Calculations on chalcopyrite copper indium disulfide with vdW-DF-cx yield a formation energy per atom of -0.50 eV per atom. When it is measured, the formation enthalpy is -222 kJ/mol (give or take 0.034, from 902 to 1,110 K, by Knudsen-cell mass spectrometry). With RPBE, we obtain for BiMg₂VO₆ in Pnma, No. 62 a unit cell dimension a of 12.734 Å, a b-axis lattice constant of 5.563 Å and a cell length c of 8.098 Å.